Computed values

Ge2Sn3ZnO6 (space group P4mm) by DFT (LDA) (remark: doubtful: it includes the strain energy of another functional's geometry) → heat of formation -1.47 eV per atom
Cu2Ta (space group Fmmm) by DFT (PBEsol) (remark: doubtful: it relaxed to a cell whose proportions differ from the given one's by over 8%) → heat of formation 0.10 eV per atom
ScIn3AlN5 (space group Imm2) by hybrid DFT (HSE06) → heat of formation -0.54 eV per atom
CrCu2Cs2Te4 (space group C2/m) by DFT (PBEsol) → heat of formation -0.45 eV per atom
Zr4As3O (space group Cmmm) by DFT (PBEsol) → heat of formation -1.35 eV per atom
PdCu (space group R-3m) by hybrid DFT (HSE06) (remark: doubtful: it includes the strain energy of another functional's geometry) → heat of formation -0.18 eV per atom; vs measured: PdCu (Pm-3m): formation enthalpy = -25.3 kJ/mol
TaSn2 (space group Fddd) by r²SCAN+D3(BJ)-ATM → heat of formation -0.02 eV per atom
KCs5P2 (space group P-6m2) by SevenNet-0 (machine-learned potential) → heat of formation -0.19 eV per atom